Task: estimate the LAK result for TaHfC2 in R-3m, #166 (remark: doubtful: it includes the strain energy of another functional's geometry).
Answer: formation energy per atom -0.91 eV per atom

Q: What does MACE-MPA-0 (machine-learned potential) give for TaWGe4 in P4/mmm, #123?
A: The formation energy per atom is -0.06 eV per atom.

Q: What does PET-OMAD-S (machine-learned potential) give for PdAuGaSb in P3m1, #156?
A: The formation energy per atom is -0.29 eV per atom.

Measurements on PtGa (P213) find a formation enthalpy of -114.6 kJ/mol (298 K, direct synthesis calorimetry).
Task: estimate the DFT (LDA) result for PtGa in P213.
Answer: formation energy per atom -0.66 eV per atom

Task: estimate the PET-OMat-S (machine-learned potential) result for WMoSi in F-43m, #216.
Answer: formation energy per atom 0.54 eV per atom

Task: estimate the DFT-PBEsol result for TiWC in P3m1, #156.
Answer: formation energy per atom -0.52 eV per atom

Experimentally, CdSe (P63mc) has a formation enthalpy of -0.7504 eV/atom.
Task: estimate the MACE-MPA-0 (machine-learned potential) result for zinc-blende CdSe in F-43m.
Answer: formation energy per atom -0.64 eV per atom

Q: What does DFT-r2SCAN give for Ni2AgGe in Fm-3m?
A: The formation energy per atom is 0.04 eV per atom.